First-principles data

PBEsol run on Mg3S2Se(010) (space group Cc), 12.2 Å thick film finished: E_vac − E_CBM = 3.42 eV
r2SCAN run on Sr2Cu2CoO2S2 (space group I4/mmm) finished: mean atomic volume = 15.6 A^3/atom [measured: volume = 15.68 Å³/atom (diffraction)]
HSE06 run on MgPd6Ag5(010) (space group Cmmm), 6.0 Å thick film finished: calculated bandgap = 0.00 eV
PBEsol run on SrGeN2 (space group I-42d), neutral Sr vacancy, 32-atom cell (remark: doubtful: the moment doesn't fit the electron count, so bands are partly filled on this k-mesh) finished: net spin magnetization integrated over the cell = 1.333 μB, maximum local spin moment = 0.077 μB